Calculated properties

NiAs-type AuSn, uniaxially strained by +1.5% along [0001] / GGA-PBEsol / average volume per atom 22.7 Å^3/atom [observed: unstrained AuSn (P63/mmc): volume 22.35 Å³/atom (diffraction)]
TaCu5 (space group C2/m, monoclinic) / MACE-MPA-0 (machine-learned potential) / average volume per atom 13.1 Å^3/atom
Ta12RhAuSb2 (space group Pmm2, orthorhombic), (001) in-plane biaxial strain of -0.8% / HSE / average volume per atom 17.6 Å^3/atom
W2Mo (space group Cmcm, orthorhombic), (001) in-plane biaxial strain of +2.4% / r²SCAN / average volume per atom 16.2 Å^3/atom
Sn3PtS6Se2 (space group P3m1, trigonal) / rev-vdW-DF2 / average volume per atom 22.9 Å^3/atom
Ti2Co3NiAl10 (space group Amm2, orthorhombic), uniaxially strained by -1.6% along [010] / EAM (force field) (remark: doubtful: it relaxed to a cell whose proportions differ from the given one's by over 8%) / average volume per atom 15.3 Å^3/atom
In6S7 (space group P21/m, monoclinic) / PET-MAD-S 1.6 (machine-learned potential) / average volume per atom 23.3 Å^3/atom [observed: volume 22.86 Å³/atom (diffraction)]
Mn2Au4Zn3 (space group C2/m) / r²SCAN / average volume per atom 15.9 Å^3/atom